Computed values

With HSE06@PBE, we obtain for the (100) face of N-melilite (Y2Si3N4O3) (3.8 Å thick) a computed min. direct gap of 3.924 eV.
Calculations on a nanosheet of monoclinic AlNbN2Br2 in Pm (number of layers: 2) with HSE06 yield a computed min. direct gap of 2.906 eV.
With PBE, we obtain for the (0001) surface of h-MgO in P63/mmc (12.7 Å film) a computed min. direct gap of 3.395 eV. Experiment gives bulk MgO (rocksalt, Fm-3m) a band gap of 7.5 eV (approximate value).
Calculations on rutile hafnium oxide with HSEsol yield a computed min. direct gap of 5.407 eV. In the lab, HfO2 (phase not stated) shows a smallest direct gap of 5.9 eV.
Calculations on the (11-20) surface of CuPt-ordered InGaAs2 in R3m (4.2 Å film) with PW91 yield a computed min. direct gap of 1.735 eV. In experiments on Ga0.5In0.5As (alloy, F-43m), the band gap is 0.72 eV (polycrystal, 300 K, direct, n = 5e16 to 2.5e18 cm-3, photoconductivity).
With PBE, we obtain for trigonal HfSiC2 in P3m1 a computed min. direct gap of 1.196 eV.
With PBEsol, we obtain for the (001) surface of CuTaS3 in Pnma (11.7 Å film) a computed min. direct gap of 0.346 eV. Experiment gives CuTaS3 (Pnma) an optical gap of 1.0 eV (roughly, at an unstated temperature, by diffuse reflectance, on a powder).
With MS2, we obtain for the (11-20) face of trigonal ordered Mg0.5Cd0.5S0.5Se0.5 in P3m1 (10.4 Å thick) a computed min. direct gap of 2.357 eV.
With r²SCAN+rVV10, we obtain for Ga2In3As5 in R3m (remark: doubtful: the gap is so narrow that the bands may be crossed or inverted) a computed min. direct gap of 0.059 eV.
Calculations on HfTiS2Se2 in Pm with r²SCAN+rVV10 (remark: doubtful: the gap is so narrow that the bands may be crossed or inverted) yield a computed min. direct gap of 0.228 eV.
Calculations on the (11-20) surface of SiGe3 in R3m (8.0 Å film, hydrogen-capped) with PBE yield a computed min. direct gap of 1.211 eV.
With PBEsol+D3(BJ), we obtain for the (10-10) surface of hexagonal InGaO3 in P63/mmc (8.6 Å film) a computed min. direct gap of 1.255 eV. When bulk InGaO3 (β-Ga2O3 type, C2/m) is measured, the band gap is 3.3 eV (approximate).
With HSE06@PBE, we obtain for the (11-20) surface of CdZnS2 in R3m (11.8 Å film) a computed min. direct gap of 2.809 eV.
With PBE0@PBE, we obtain for the (100) face of tetragonal ordered Ge0.5Si0.5O2 in P-42_1m (8.6 Å thick) a computed min. direct gap of 5.650 eV.
Calculations on the (010) face of monoclinic Ge3SSeTe in Cm (6.0 Å thick) with PBE yield a computed min. direct gap of 0.850 eV.
Calculations on a nanosheet of 4H-tin disulfide (1-layer) with rSCAN yield a computed min. direct gap of 2.218 eV. When bulk SnS2 (CdI2 type (C6), P-3m1) is measured, the smallest direct gap is 2.88 eV (direct transition, optical absorption).
Calculations on the (11-20) face of rhombohedral ordered In0.8Ga0.2P in R3m (8.3 Å thick) with PBE+D3(BJ) yield a computed min. direct gap of 1.333 eV. As measured, bulk In0.8Ga0.2P (alloy, F-43m) has a band gap of 1.54 eV (single crystal, 300 K, direct, absorption).
Calculations on the (11-20) face of trigonal SnSi5 (tin silicide) in P3m1 (8.0 Å layer with hydrogen surface passivation) with PBE0 yield a computed min. direct gap of 2.482 eV.
With PBEsol, we obtain for orthorhombic Cd3Se2S in Cmc2_1 a computed min. direct gap of 0.708 eV.
Calculations on Fe2GeS2Se in Pc with PBEsol yield a computed min. direct gap of 0.369 eV.
With HSEsol, we obtain for the (110) surface of cubic BaCl2 in Fm-3m (15.5 Å film) a computed min. direct gap of 5.959 eV.
With PBE0@PBE, we obtain for a nanosheet of rhombohedral PbCdTe2 (lead cadmium telluride) in R3m (number of layers: 2) a computed min. direct gap of 2.022 eV.
Calculations on the (010) face of monoclinic ordered Al0.5Ga0.5P0.5As0.25Sb0.25 in Cm (4.0 Å thick) with HSE06@PBE yield a computed min. direct gap of 2.529 eV.
With PBE0@PBE, we obtain for the (11-20) face of trigonal InAl2P2As in P3m1 (10.0 Å thick) a computed min. direct gap of 2.540 eV.
With PBEsol, we obtain for the (10-10) face of trigonal In6As3SbP2 in P31m (6.4 Å thick) a computed min. direct gap of 1.264 eV.
With HSE06@PBE, we obtain for the (11-20) face of trigonal ordered Ga0.5Al0.5As0.5Sb0.5 in P3m1 (4.2 Å thick) a computed min. direct gap of 2.293 eV.
With PBE+D3, we obtain for the (10-10) surface of wurtzite CdS in P63mc (14.5 Å film) a computed min. direct gap of 1.335 eV. As measured, bulk CdS (P63mc) has a band gap of 2.42 eV (bulk).
Calculations on the (11-20) face of B4 magnesium selenide (6.3 Å thick) with HSE06@PBE yield a computed min. direct gap of 3.731 eV. Experimentally, bulk MgSe (zinc blende, F-43m) has a band gap of 4.05 eV (300 K).
With PBE0@PBE, we obtain for the (100) surface of PbSbS2Br in C2/m (20.5 Å film) a computed min. direct gap of 2.115 eV.
With PBE0@PBE, we obtain for a nanosheet of rhombohedral cadmium chloride in R-3m (number of layers: 2) a computed min. direct gap of 5.806 eV. Experiment gives bulk CdCl2 (R-3m) a band gap of 6.4 eV (single crystal, near-normal-incidence reflectance).
With PBEsol, we obtain for baddeleyite-type TaNO a computed min. direct gap of 2.097 eV. Experimentally, it has a smallest direct gap of 2.67 eV (powder, optical).
Calculations on the (111) face of cubic cuprous oxide in Pn-3m (7.5 Å thick) with HSE06 yield a computed min. direct gap of 1.929 eV. Experimentally, bulk Cu2O (cubic, Pn-3m) has a band gap of 2.17 eV (298 K).